formula	space group	functional	ΔEf [eV atom⁻¹]	measured
chalcopyrite copper aluminum selenide	-	DFT (PBE)	-0.63	-
SnIrZr	P-62c	optB86b-vdW	-0.77	-
C15 ScAl2	Fd-3m	PET-OMat (a learned potential that was trained on PBE), at its own relaxed structure and not DFT's	-0.50	formation enthalpy -141.6 kJ/mol (reaction calorimetry)
Sn2ZnNa2S6	Fdd2	BEEF-vdW	-0.75	-
magnesite (MgCO3)	R-3c	BEEF-vdW, with its ensemble's spread	-2.06	formation enthalpy -1095.8 kJ/mol (magnesite, 298.15 K)
beta-yttrium(III) fluoride	-	DFT (PBE)	-4.11	formation enthalpy -1718.8 kJ/mol, or -4.4535 eV/atom (298 K)
dysprosium sesquisulfide	Pnma	vdW-DF3-opt2	-2.22	-
SmK3As2S8	C2/c	r2SCANh	-1.11	-
Ta5Ge3	I4/mcm	rev-vdW-DF2	-0.36	-
orthorhombic lithium gallium disulfide	-	r2SCANh	-1.22	-
rock-salt strontium monosulfide	Fm-3m	DFT (LDA)	-2.27	formation enthalpy -472.4 kJ/mol (298 K)
Ag2RbSbS4	P3221	optB88-vdW	-0.43	-
Ruddlesden-Popper Zr2Ba3S7	P42/mnm	optB86b-vdW	-2.03	-
BiTeI	P3m1	vdW-DF-cx	-0.34	formation enthalpy -82.58 kJ/mol (298 K, EMF data of Aliev and Babanly 2008)
ZnHoCsTe3	Cmcm	rVV10	-1.08	-
A15 IrV3	-	AM05	-0.49	-
Pb2VO2(SeO3)2Cl	P21	revTPSS	-1.31	-
antifluorite diberyllium boride	-	LAK	0.09	formation enthalpy -16.7 kcal/mol (298 K)
tetragonal bismuth(III) oxychloride	P4/nmm	DFT (r2SCAN)	-1.41	formation enthalpy -87.7 kcal/mol (298 K)
monoclinic lithium zirconium oxide	-	BLYP	-2.90	formation enthalpy -1762.3 kJ/mol (298 K)
tetragonal thallium monoselenide	-	HSE06, corrected for spin-orbit coupling	-0.29	formation enthalpy -14.57 kcal/mol (298 K)
Li2EuGeS4	I-42m	revPBE+D3	-1.36	-
L12 ScPt3	Pm-3m	r2SCAN, corrected for spin-orbit coupling	-1.09	formation enthalpy -380 kJ/mol
pyrophanite (MnTiO3)	R-3	revPBE	-2.29	formation enthalpy -1359 kJ/mol (hexagonal, 298 K)